Task: estimate the SG4 result for Pb5S2Se2Te (R3m) (remark: doubtful: it includes the strain energy of another functional's geometry).
Answer: energy of formation -0.47 eV per atom

Q: What does MACE-MPA-0 (machine-learned potential) give for Zn2Cu4HfMg (P4/mmm)?
A: The elastic constant C44 is 57.76 GPa, the Poisson's ratio (Hill average) is 0.350, the longitudinal speed of sound in a polycrystal is 4.189 km/s, the transverse speed of sound in a polycrystal is 2.014 km/s and the elastic Debye temperature is 276.7 K.

Task: estimate the r2SCAN result for Ge5SSe2Te2 (Cm) (remark: doubtful).
Answer: hole mass (harmonic mean over directions) 0.314 m_e

Q: What does DD-RSH-CAM give for SnHfO4 (P-421m)?
A: The calculated band gap is 5.75 eV.

Q: What does AM05 give for Al8P4As3Sb (P3m1)?
A: The volume is 22.4 Å³ per atom.

Q: What does PBEsol give for Ti6InGa (P-6m2)?
A: The volume is 16.6 Å³ per atom.

Task: estimate the MVS result for cadmium metaniobate (CdNb2O6) (C2/m).
Answer: mean electron mass 1.47 electron masses

Task: estimate the PET-MAD-S 1.6 (machine-learned potential) result for In4Cu2Ni (R-3m) (ε_biax = +3% in the (0001) plane, all other strains zero) (remark: without LO-TO splitting).
Answer: top optical phonon 216 cm⁻¹

Task: estimate the r²SCAN+D3(BJ) result for GaCl2I (P-1) (at a pressure of 1 GPa).
Answer: lowest optical phonon at the zone centre (negative if imaginary) 40.41 cm⁻¹

Task: estimate the r2SCAN result for Ni5V (C2/m) (uniaxial strain ∥ [001]: +1.5%) (remark: without LO-TO splitting).
Answer: top optical phonon 282 cm⁻¹

Task: estimate the PBEsol+D3(BJ) result for AuLaO2 (R-3m).
Answer: lowest optical phonon at the zone centre (negative if imaginary) 81.83 cm⁻¹

Task: estimate the PBE0-1/3 result for Zn2STe (R3m) (+3% (10-10) biaxial strain).
Answer: calculated band gap 2.12 eV
When unstrained ZnS0.5Te0.5 (alloy) is measured, the band gap is 2.36 eV.

Task: estimate the DD-r²SCANH result for scheelite-type BaWO4 (I41/a).
Answer: calculated smallest direct gap 7.970 eV

Q: What does r2SCAN give for Al2C (P63/mmc) (remark: without LO-TO splitting)?
A: The top optical phonon is 679 cm⁻¹.

Task: estimate the HSE06 result for L12 Ni3Ge (uniaxial strain ∥ [111]: +1.6%).
Answer: calculated band gap 0.00 eV

Q: What does MACE-MPA-0 (machine-learned potential) give for InAgAuNi (I-4m2) (remark: without LO-TO splitting)?
A: The top optical phonon is 150 cm⁻¹.

Q: What does r2SCAN give for Ti2RhPtGa2 (P-6m2)?
A: The density of states within about 0.2 eV of the Fermi level is 0.574 states/eV per atom, the Drude plasma energy (mean over directions) is 5.078 eV, the Drude plasma energy (in the basal plane) is 3.885 eV, the Drude plasma energy (along c) is 6.868 eV, the resistivity times mean free path, ρλ (mean over directions) is 9.795 10⁻¹⁶ Ω m² and the resistivity times mean free path, ρλ (in the basal plane) is 17.00 10⁻¹⁶ Ω m².

Q: What does HSE06 give for W2TaB6 (R-3m)?
A: The calculated band gap is 0.00 eV.

Task: estimate the PBEsol result for Cd3MgS2Te2 (P3m1).
Answer: bulk modulus 47 GPa

Q: What does PBEsol+DMFT give for VTaC2 (Pmmn)?
A: The largest lasting moment of a d shell in the paramagnet is 0.197 μB, the largest instantaneous moment of a d shell is 1.765 μB and the mass enhancement of the quasiparticles is 1.178.

Task: estimate the WC+SOC result for Si4GeSn3 (Cmm2).
Answer: density of states within about 0.2 eV of the Fermi level 0.044 states/eV per atom

Task: estimate the PBEsol result for scandium monotelluride (ScTe) (P63/mmc) (+0.8% (0001) biaxial strain) (remark: without LO-TO splitting).
Answer: top optical phonon 230 cm⁻¹

Q: What does optB88-vdW give for arsenic pentaselenide (As2Se5) (Fdd2) (remark: doubtful: it includes the strain energy of another functional's geometry)?
A: The energy of formation is 0.05 eV per atom.

Q: What does r2SCAN give for BaAg2TiF8 (P2/m)?
A: The static permittivity is 10.2.

Task: estimate the MACE-MPA-0 (machine-learned potential) result for HfZr2N (C2) (-0.5% uniaxial strain along [100]).
Answer: energy relative to the unstrained cell 0.230 meV/atom and uniaxial stress, positive in tension -0.823 GPa

Task: estimate the PET-OMAD-S (machine-learned potential) result for ReAlPb (P4/nmm).
Answer: lowest optical phonon at the zone centre (negative if imaginary) 43.74 cm⁻¹

Task: estimate the LDA result for CaBaSe2 (P63/mmc) (remark: doubtful: it includes the strain energy of another functional's geometry).
Answer: energy of formation -2.02 eV per atom

Q: What does AM05 give for Cs2MoOBr5 (I4mm)?
A: The energy of formation is -1.57 eV per atom.

Q: What does PBEsol give for Cu2InGaS4 (I-4) (on the lattice of Cu2InGaSe4)?
A: The static permittivity is 9.4.

Q: What does BLYP give for 3R-silver indium oxide?
A: The volume is 16.0 Å³ per atom.
When it is measured, the volume is 14.63 Å³/atom (diffraction).

Task: estimate the SOGGA result for Ta2Sb3As (P1).
Answer: calculated band gap 0.00 eV

Q: What does PBEsol+SOC give for Cu2Pt3Ni3Co4 (I4/mmm)?
A: The density of states within about 0.4 eV of the Fermi level is 1.063 states/eV per atom, the largest spin moment on one atom is 1.776 μB and the largest orbital moment on one atom, in size is 0.097 μB.